Calculated properties

- wurtzite CdS, +1% equibiaxial strain in (10-10): LDA volume 24 Å³ per atom; vs measured: unstrained CdS (P63mc): volume 25.12 Å³/atom (diffraction)
- Li3SnC2 (#44): PET-MAD-S 1.6 (machine-learned potential) lowest optical phonon at the zone centre (negative if imaginary) -155.9 cm⁻¹
- Mn3Co2Ni7 (#10), +1.6% equibiaxial strain in (001): WC calculated band gap 0.0 eV
- Na2Zn2CSe (P4mm): HSE06@PBE calculated band gap 1.2 eV
- Ba3ZrTi2O9 (#99): PBE electron effective mass 0.64 electron masses
- Cr2Ti2C3Si (#156): SevenNet-0 (machine-learned potential) volume 11 Å³ per atom
- Au3Ag3Bi2 (#25): PBEsol density of states within about 0.2 eV of the Fermi level 0.351 states/eV per atom
- BaSrRhO4 (I4mm): MACE-MPA-0 (machine-learned potential) (remark: without LO-TO splitting) highest zone-center phonon 482 cm⁻¹
- ZnSnN2 (P-6m2): PET-OMAD-S (machine-learned potential) (remark: doubtful: it includes the strain energy of another functional's geometry) formation energy 0.7 eV per atom
- LaScO3 (#156): MACE-MPA-0 (machine-learned potential) (remark: without LO-TO splitting) highest zone-center phonon 622 cm⁻¹
- GaScIn2N4 (#8): r²SCAN mean distance from the Ga site to its 6 nearest neighbours 2.200 Å
- HgPbSSe (R3m): PBE (remark: doubtful: the gap is so narrow that the bands may be crossed or inverted) calculated smallest direct gap 0.768 eV
- Sc5CoSb3 (P63/mcm): PBE (remark: doubtful) magnetic moment 0.1 μB per atom
- WReO6 (#123), +1.5% equibiaxial strain in (001): PBE strain normal to the (001) plane -0.215 %
- Nb2CS MAX phase (#194): optB86b-vdW density of states within about 0.2 eV of the Fermi level 0.416 states/eV per atom
- Mg2Zn2SeTe3 (R3m): PET-OMAD-S (machine-learned potential) bulk modulus 43 GPa